Simulation summary

We ran GGA-PBEsol on rhombohedral titanium tantalum germanide (TiTaGe2) (space group R-3m, rhombohedral) and found that its elastic Debye temperature is 312.3 K.
We ran GGA-PBEsol on tetragonal InPS4 (space group I-4, tetragonal) and found that its elastic Debye temperature is 228.9 K.
We ran GGA-PBEsol on TiAgCuAl (space group P4mm) and found that its elastic Debye temperature is 374.6 K.
We ran GGA-PBEsol on D022 tantalum trialuminide and found that its elastic Debye temperature is 520.9 K.
Experiment gives Cu (Fm-3m) a Debye temperature of 310 K (fcc, 298 K). We ran GGA-PBE on fcc copper and found that its elastic Debye temperature is 359.6 K.
We ran GGA-PBEsol on hexagonal VAs (vanadium arsenide) (space group P6_3/mmc, hexagonal) and found that its elastic Debye temperature is 480.4 K.
We ran GGA-PBEsol on rhombohedral AlBP2 (space group R3m, rhombohedral) and found that its elastic Debye temperature is 687.6 K.
We ran GGA-PBEsol on CuAu-ordered GaAlN2 (-0.5% biaxial strain in the (001) plane) and found that its elastic Debye temperature is 722.6 K.
When tetragonal yttrium gallium nitride (YGaN2) (space group P-4m2, tetragonal) is calculated with PW91, the elastic Debye temperature is 361.3 K.
We ran r2SCAN meta-GGA on tetragonal intermetallic TaCoNiAl (space group P4mm, tetragonal) and found that its elastic Debye temperature is 437.5 K.
When orthorhombic PbSi3O8 (space group Immm, orthorhombic) is calculated with GGA-PBEsol, the elastic Debye temperature is 680.3 K.
We ran GGA-PBEsol on tetragonal hafnium vanadium nitride (Hf3VN4) (space group P4/mmm, tetragonal) and found that its elastic Debye temperature is 540.2 K.
We ran DFT-LDA on tetragonal ruthenium cobalt silicide (RuCoSi2) (space group P4/mmm, tetragonal) and found that its elastic Debye temperature is 502.3 K.
When GaAl2P3 (space group I-4m2) is calculated with GGA-PBEsol, the elastic Debye temperature is 489.4 K.
When cubic intermetallic AgCuSn (space group F-43m, cubic) is calculated with GGA-PBEsol, the elastic Debye temperature is 209.8 K.
In the lab, PbTiO3 (P4mm) shows a Debye temperature of 337 K (polycrystal, calorimetric, specific heat). When tetragonal PbTiO3 (space group P4mm) is calculated with GGA-PBEsol, the elastic Debye temperature is 326.1 K.
We ran GGA-PBEsol on trigonal GaBP2 (space group P3m1, trigonal) and found that its elastic Debye temperature is 610.2 K.
When hexagonal ScSe (scandium monoselenide) (space group P6_3/mmc, hexagonal) (on the lattice of ScTe) is calculated with GGA-PBEsol, the elastic Debye temperature is 289.0 K.
We ran GGA-PBEsol on anti-CdCl2-type cesium oxide (at 4.5 GPa) and found that its elastic Debye temperature is 160.7 K.
When AlBAs2 (space group P3m1) is calculated with GGA-PBEsol, the elastic Debye temperature is 467.4 K.
We ran GGA-PBEsol on tetragonal Ni2Si (dinickel silicide) (space group I4/mmm, tetragonal) and found that its elastic Debye temperature is 397.7 K.
We ran r2SCAN meta-GGA on rock-salt ScS (space group Fm-3m) and found that its elastic Debye temperature is 514.0 K.
Measurements on Pt (Fm-3m) find a Debye temperature of 230 K (fcc). We ran r2SCAN meta-GGA on Pt (space group Fm-3m) and found that its elastic Debye temperature is 210.8 K.
As measured, AlP (F-43m) has a Debye temperature of 687 K (300 K). We ran PET-OMAD-S (machine-learned potential) on tetragonal AlP (aluminum phosphide) (space group I-4m2, tetragonal) and found that its elastic Debye temperature is 518.2 K.
We ran GGA-PBEsol on hexagonal tantalum niobium carbide (TaNbC2) (space group P-6m2, hexagonal) and found that its elastic Debye temperature is 502.7 K.
We ran GGA-PBEsol on B2 CoGa (space group Pm-3m) and found that its elastic Debye temperature is 419.9 K.
We ran GGA-PBEsol on rock-salt ScSb (space group Fm-3m) and found that its elastic Debye temperature is 292.2 K.
We ran GGA-PBEsol on hexagonal TiS (titanium monosulfide) (space group P-6m2, hexagonal) and found that its elastic Debye temperature is 666.8 K.
We ran GGA-PBEsol on hexagonal Li3As (lithium arsenide) (space group P6_3/mmc, hexagonal) and found that its elastic Debye temperature is 462.1 K.
When rhombohedral sodium indium sulfide (NaInS2) (space group R-3m, rhombohedral) is calculated with GGA-PBEsol, the elastic Debye temperature is 332.4 K.
We ran GGA-PBEsol on CuAl3 (space group P4/mmm) and found that its elastic Debye temperature is 487.2 K.
When cubic potassium silver bromide (K3AgBr4) (space group Pm-3m, cubic) is calculated with GGA-PBEsol, the elastic Debye temperature is 167.2 K.